Crystal & Space group & System & Method & Calculated band gap [eV] & lab value \\
\hline
Mg$_{4}$TiSiO$_{8}$ & P3m1, trigonal & - & MS2 & 4.92 & - \\
perovskite-type LaRh$_{3}$B & - & under uniaxial strain of +2.25% in the [001] direction & GGA-PBE & 0.00 & unstrained LaRh3B (Pm-3m): band gap = 0 eV (a metal, no gap) \\
Nb$_{2}$TaGeO$_{8}$ & Pmm2, orthorhombic & - & GGA-PBEsol & 0.00 & - \\
ScN & P63mc & on the lattice of InN & GGA-PBEsol & 2.75 & unstrained ScN (rock salt, Fm-3m): band gap = 1.2 eV (ARPES) \\
antimony(III,V) oxide (SbO$_{2}$) & P4$_{2}$/mnm, tetragonal & in the BiO$_{2}$ lattice & TPSS & 0.00 & unstrained SbO2 (phase not stated): optical gap = 2.95 eV (UV spectroscopy) \\
HfZrN$_{2}$O & Cm, monoclinic & (010) in-plane biaxial strain of +4.5% & HSE06@PBE & 2.97 & - \\
BaS2 & C2/c & - & GW (G0W0@PBE) & 3.19 & BaS2 (C2/c): band gap = 2.72 eV (nanostructure, diffuse reflectance) \\
CsKPtF$_{6}$ & F$\bar{4}$3m, cubic & under uniaxial strain of +2% in the [111] direction & GGA-PBE & 2.66 & - \\